hybrid DFT (HSE06) predicts that In₃GaP₄ in No. 115 has a calculated largest energy gap near the Fermi level of 1.542 eV and a calculated energy separation between the highest filled and lowest empty states of 1.542 eV. When In0.75Ga0.25P (P63mc) is measured, the band gap is 1.6 eV (nanostructure, 10 K, photoluminescence assigned to band-to-band emission).
SOGGA predicts that MnFe₅PdNi₃ in No. 99 has a mean density of states in a window of roughly ±0.4 eV centred on EF of 0.976 states/eV per atom, a near-EF spin polarization of -35.28 % and a max. atomic spin moment ms of 2.988 μB.
MACE-MPA-0 (machine-learned potential) predicts that TiFeIrGa(110) surface in No. 216 (d_slab = 6.3 Å) has a surface formation energy of 1.91 J/m2.
r2SCAN+rVV10 gives a neutral Hᵢ center in KAg₃CdC₆N₆ in No. 149 (supercell of 34 atoms) a calculated largest energy gap near the Fermi level of 1.847 eV and a calculated energy separation between the highest filled and lowest empty states of 0.823 eV.
MS-B86bl gives SrCa₂Au₃(101) surface in No. 123 (d_slab = 3.4 Å) a work function φ of 2.94 eV.
hybrid DFT (HSE06) predicts that a Cl_O center in antiperovskite Ca₃SnO in No. 221 (1/7 substitution) has a calculated largest energy gap near the Fermi level of 0.365 eV and a calculated energy separation between the highest filled and lowest empty states of 0.000 eV.
DFT (r2SCAN) predicts that Ca₂ZrPt₃Ge₄ in No. 115 has a unit-cell edge length a of 4.207 Å and a c lattice constant of 11.12 Å.
DFT (PBEsol) gives a Fe_Cr center in WMo₂Cr in No. 123 (1/8 substitution) a mean density of states in a window of roughly ±0.4 eV centred on EF of 0.728 states/eV per atom, a near-EF spin polarization of 4.05 %, a net magnetic moment of the simulation cell (spin only) of 2.804 μB and a max. atomic spin moment ms of 2.184 μB.
r2SCAN+rVV10 predicts that a neutral Si_Sc center in Sc₂AlSi₂ in No. 127 (supercell of 30 atoms) has a mean density of states in a window of roughly ±0.4 eV centred on EF of 0.372 states/eV per atom.
OFR2 predicts that Al substituting for Sn in YRh2Sn in I4/mmm (1 in 8) (remark: doubtful: it includes the strain energy of another functional's geometry) has a ΔE_sub of -0.25 eV.
DD-r2SCANH predicts that Si substituting for Ge in LiNbO3-type ZnGeO3 in R3c (1 in 8) has a calculated largest energy gap near the Fermi level of 4.902 eV and a calculated energy separation between the highest filled and lowest empty states of 4.902 eV.
LDA (VWN) predicts that VRh₅(010) surface in No. 65 (d_slab = 16.9 Å) (remark: doubtful: it includes the strain energy of another functional's geometry) has a surface formation energy of 2.70 J/m2.
hybrid DFT (HSE06) predicts that a neutral Va_Al center in Zr₂VAl₃ in No. 166 (vs. pure elements, 24 atoms/cell) (remark: doubtful: it includes the strain energy of another functional's geometry) has a formation energy E_f of 2.93 eV.
HISS predicts that the (100) surface of Na3TaS4 in I-42m (12.3 Å film) has an ionization potential of 6.34 eV.
DFT (r2SCAN) predicts that V substituting for Ti (site 1 of 2) in Ti4NbC3N2 in R-3m (1 in 16) has a mean density of states in a window of roughly ±0.4 eV centred on EF of 0.320 states/eV per atom.
PET-MAD-S 1.6 (machine-learned potential) predicts that Bi substituting for Sb in MgCuSb in Cmc21 (1 in 8) has a ΔE_sub of 0.56 eV.